Simulation summary

[PBE] YIr2P2 (I4/mmm): atomic volume = 15.8 Å^3/atom
[r²SCAN] Hf2IrRe3 (P6_3/mmc): atomic volume = 16.9 Å^3/atom
[r²SCAN] IrSnZr (P-62m): atomic volume = 19.3 Å^3/atom; vs experiment: volume = 18.88 Å³/atom (diffraction)
[r²SCAN+rVV10] Na2CdS2 (Pnma): atomic volume = 23.4 Å^3/atom
[r²SCAN] NbMn6Ga2Ge4 (P6/mmm): atomic volume = 14.1 Å^3/atom
[PBE] C5Ta4W (I4/m): atomic volume = 11.1 Å^3/atom
[HSE06] NaCuS2 (C2/m): atomic volume = 21.2 Å^3/atom
[PBE] GeS2 (I-42d): atomic volume = 25.6 Å^3/atom; vs experiment: volume = 22.88 Å³/atom (diffraction)
[r²SCAN+rVV10] stannite Ag2CdGeSe4: atomic volume = 26.0 Å^3/atom
[r²SCAN+rVV10] I6Li2Pt (P-31m): atomic volume = 32.7 Å^3/atom
[r²SCAN+rVV10] I6PtSn (R3): atomic volume = 37.7 Å^3/atom
[r²SCAN] NdVGe3 (P63/mmc): atomic volume = 19.2 Å^3/atom
[r²SCAN+rVV10] CsAgHgSe2 (Cmme): atomic volume = 28.6 Å^3/atom
[r²SCAN] B4CeFe4 (P4_2/n): atomic volume = 10.6 Å^3/atom
[r²SCAN+U] CrF5V (C2/c): atomic volume = 13.1 Å^3/atom
[r²SCAN] Bi2OSe2 (Pnma): atomic volume = 24.6 Å^3/atom